Simulation summary

compound	space group	case	theory	result	experiment
cubic InB3N4	P-43m, no. 215	-	GGA-PBE	theoretical band gap 3.40 eV	-
hexagonal ordered Mo0.5W0.5N	P-6m2, no. 187	-	r²SCAN	ρλ figure of merit for basal-plane transport 6.105 10⁻¹⁶ Ω m²; c-axis resistivity scaling figure of merit (ρ_0λ) 4.893 10⁻¹⁶ Ω m²	-
Ti2AlC MAX phase	P63/mmc	+1.5% biaxial strain in the (0001) plane, other dimensions held	GGA-PBEsol	electron-phonon resistivity at 300 K 12.1 μΩ·cm	unstrained Ti2AlC (P63/mmc): resistivity 39 μΩ cm (300 K)
trigonal TaSiC2	P3m1, no. 156	-	r²SCAN	ΔE_f 0.00 eV per atom	-
cubic AgRb3Br4	Pm-3m, no. 221	-	GGA-PBEsol	average ε_∞ 3.392; zero-frequency electronic refractive index (directional average) 1.842; linear birefringence (e-ray index minus o-ray index) 0.000	-
cubic zinc monosulfide	-	+1% biaxial strain in the (001) plane	GGA-PBEsol	crystal density 4.193 g cm⁻³; avg. NN distance r_NN 2.323 Å; d_min(S–first shell) 2.323 Å; longest S–X distance (X = first-shell neighbor) 2.323 Å	unstrained ZnS (β, F-43m): density 4.09 g/cm³ (300 K)
tetragonal Al2CuTi	P4/mmm, no. 123	-	GGA-PBEsol	Debye temperature (elastic) 559.2 K	-
tetragonal ordered AlP0.5As0.5	P-4m2, no. 115	-	PET-OMAD-S (machine-learned potential)	average volume per atom 21.6 Å³ per atom	-
rock-salt lithium bromide	-	-	DFT-LDA	hole eff. mass (directional harmonic avg.) 0.993 m_0	-
lithium fluoride	-	-	optB88-vdW	average volume per atom 8.2 Å³ per atom	volume 8.17 Å³/atom (diffraction)
trigonal Al3Pt2	P-3m1, no. 164	+3% biaxial strain in the (0001) plane, other dimensions held	GGA-PBEsol	strain energy 31.05 meV atom⁻¹; average in-plane stress (σ_xx + σ_yy)/2 (tensile > 0) 9.733 GPa	-
2H-carborundum	-	+4.5% biaxial strain in the (10-10) plane	GFN1-xTB (tight binding)	average volume per atom 12.1 Å³ per atom	unstrained SiC (P63mc): volume 10.34 Å³/atom (diffraction)